Computed values

VReS4, sheet, +2% biaxial strain in its plane by hybrid DFT (HSE06) -> ionization energy 6.01 eV
O8 Ti3 W1 [C2/m, no. 12] by TPSS (remark: doubtful: the result may owe much to the strain of another method's geometry) -> net moment 0.12 μB/atom
rubidium germanium triiodide [Pm3̄m, no. 221] by DFT (LDA) -> volume 38.2 Å³/atom; vs experimental value: volume = 43.07 Å³/atom (diffraction)
Ge4 Si1 Ti3 [P4̄3m, no. 215] by DFT-PBE (remark: without LO-TO splitting) -> top optical phonon 291 cm-1
Mo1 Nb1 O8 W2 [Cmmm, no. 65] by DFT-PBE -> volume 11.5 Å³/atom
ZnSn2GeO4 [Cm] by rev-vdW-DF2 -> lattice constant a 4.989 Å, lattice constant b 4.518 Å, lattice constant c 10.98 Å, density 5.999 g/cm³, mean distance to the nearest neighbour 2.020 Å, β of the conventional cell 100.5 °
As5 Ga7 P2 [R3m, no. 160], cell parameters taken from In₇P₂As₅ by DFT-PBEsol -> calculated band gap 0.00 eV
B2 N3 Sb1 [P6̄m2, no. 187] by rev-vdW-DF2 -> density 4.936 g/cm³, mean distance to the nearest neighbour 1.755 Å, lattice constant a 3.193 Å, lattice constant c 14.13 Å, mean distance from the Sb site to its 3 nearest neighbours 1.843 Å